DFT results

crystal	space group	system	method	remark	result	experiment
BaPbO₂	#123	-	r²SCAN	-	hole effective mass (harmonic mean over directions) 0.212 m₀; Hill-averaged shear modulus G_H 42.28 GPa; Young's modulus (Voigt–Reuss–Hill average) 109.2 GPa; C11 137.7 GPa; C12 70.75 GPa	-
Al₅P₄As	#82	-	WC	-	hole effective mass (harmonic mean over directions) 0.326 m₀	-
rubidium tetrachloroplatinate(II) (Rb₂PtCl₄)	#123	-	PBEsol	-	cell length c 4.397 angstrom; volumetric mass density 3.748 g cm⁻³; average nearest-neighbor distance 2.606 angstrom; shortest bond length from Cl to its first coordination sphere 2.305 angstrom; longest Cl bond length in the first coordination shell 2.305 angstrom	-
tungstia (WO₃)	#221	biaxially strained by +2.4% in the (001) plane	PBEsol	-	E_strained − E_unstrained 30.49 meV/atom; average of the two in-plane principal stresses (tension taken as positive) 14.26 GPa	-
YAlN₂	#123	-	MACE-MPA-0 (machine-learned potential)	-	C44 111.6 GPa; Poisson's ratio (Voigt–Reuss–Hill average) 0.229; polycrystalline longitudinal sound velocity 8.082 km/s; speed of sound (shear waves, polycrystal) 4.790 km/s; Debye characteristic temperature from elastic data 684.2 K	-
distrontium copper trioxide (Sr₂CuO₃)	#71	+1.5% axial strain along [010] at fixed cross-section	PBE	doubtful	uniaxial stress (tension positive) 2.614 GPa	-
W₃MoO₁₂	#107	-	PBEsol	-	heat of formation -2.15 eV per atom	-
beta-stannous sulfide	-	under uniaxial strain of +2.4% in the [001] direction	rev-vdW-DF2	-	hole effective mass (harmonic mean over directions) 0.132 m₀; E_strained − E_unstrained 2.652 meV/atom; uniaxial stress (tension positive) 1.502 GPa	unstrained SnS (orthorhombic, Pnma): hole mass = 0.95 m_e (density-of-states)
Y₂Sc₅N₇	#166	-	PET-MAD-S 1.6 (machine-learned potential)	-	Hill-averaged shear modulus G_H 147.3 GPa; Young's modulus (Voigt–Reuss–Hill average) 344.9 GPa; C11 364.4 GPa; C12 79.55 GPa; C13 73.98 GPa; C33 387.8 GPa	-
Ba2PbSnO6	Fm-3m	-	MACE-MPA-0 (machine-learned potential)	without LO-TO splitting	highest phonon wavenumber at q = 0 (without LO–TO splitting) 671 cm-1	-
Sn₇Si₅	#156	(0001) plane strained biaxially by -3%, remaining dimensions unchanged	revPBE	-	DOS near E_F (about ±0.4 eV) 0.145 states/eV per atom	-
ZnGePAs	#24	-	PBE	-	volumetric mass density 4.613 g cm⁻³; average nearest-neighbor distance 2.404 angstrom; a 5.596 angstrom; lattice constant b 5.643 angstrom; cell length c 11.12 angstrom; average Ge-site bond length (4 nearest neighbors) 2.420 angstrom	-
rock-salt zirconium(III) nitride	#225	-	TPSS	-	volume per atom 12.1 Å³ per atom	volume = 11.99 Å³/atom (diffraction)
TiVS₂Te₂	#156	-	LDA	-	DOS near E_F (about ±0.2 eV) 0.682 states/eV per atom; spin polarisation of the electronic states near the Fermi level -15.75 %; maximum atom-resolved spin moment 0.246 μB	-
gamma-CuI	F-43m	-	LDA	-	hole effective mass (harmonic mean over directions) 0.349 m₀	hole mass = 1.4 m_e (from emission band temperature shift, exciton-electron collision emission)
AlNiCu	#156	-	LDA	-	calculated E_gap 0.00 eV	-
HfSTe	-	2D form, fixed ReSTe cell	revPBE	-	DOS near E_F (about ±0.2 eV) 1.233 states/eV per atom	-
Pb2ZrTiO6	R3m	-3% uniaxial strain along [0001]	PBE0	-	calculated E_gap 4.81 eV	-
ferroelectric lithium metaniobate	-	-	PBEsol	-	calculated E_gap 3.47 eV	band gap = 4.2 eV (trigonal, single crystal)
TaTiRe₂	#10	-	rev-vdW-DF2	-	calculated E_gap 0.00 eV	-
TaMoN₂	#164	-	SevenNet-l3i5 (machine-learned potential)	-	minimum optical phonon frequency ω_min at the Γ point (imaginary modes negative) 39.51 cm-1	-
PtPd₃	#187	at a pressure of 2 GPa	optB88-vdW	doubtful	DOS at E_F 2.133 states/eV per atom	-
MgZnSn₂O₆	#146	-	HSE06@PBE	-	calculated E_gap 3.79 eV	-
SnGeTe₂	#166	-	PBEsol	without LO-TO splitting	highest phonon wavenumber at q = 0 (without LO–TO splitting) 141 cm-1	-
FePd₂Pt	#47	-	r²SCAN	-	DOS near E_F (about ±0.2 eV) 0.737 states/eV per atom; Fermi-surface average of v_F 3.931 10⁵ m/s; spin polarisation of the electronic states near the Fermi level -48.44 %; maximum atom-resolved spin moment 3.370 μB	-
CoPd	#12	biaxially strained by -0.5% in the (100) plane	PET-OMat-S (machine-learned potential)	-	E_strained − E_unstrained 0.538 meV/atom; average of the two in-plane principal stresses (tension taken as positive) -1.246 GPa	-
BaSrZrTiO₆	#82	-	PBEsol	-	volumetric mass density 5.772 g cm⁻³; average nearest-neighbor distance 2.134 angstrom; a 5.708 angstrom; cell length c 8.123 angstrom; average Zr-site bond length (6 nearest neighbors) 2.088 angstrom	-
cinnabar HgTe	P3121	-	PBEsol	doubtful	volume per atom 30.0 Å³ per atom	HgTe (F-43m): volume = 33.85 Å³/atom (diffraction)
lead monoselenide (PbSe)	#139	-	rVV10	-	bulk modulus 49 GPa	PbSe (cubic, Fm-3m): bulk modulus = 47.7 GPa (from single-crystal elastic constants)
B1 sodium fluoride	-	-	PBE	-	direction-averaged optical dielectric constant 1.852; long-wavelength index of refraction (isotropic average) 1.361; birefringence (n_e − n_o) 0.000	electronic permittivity = 1.7 (table mostly at 300 K), refractive index = 1.327 (villiaumite, at 589 nm)
SnSiO₄	#3	(001) plane strained biaxially by +2%, remaining dimensions unchanged	HSE03	-	calculated minimum vertical band gap 4.289 eV	-
InGaAlSb₃	#156	under uniaxial strain of +2.4% in the [112̄0] direction	PBEsol	-	minimum optical phonon frequency ω_min at the Γ point (imaginary modes negative) 32.50 cm-1	-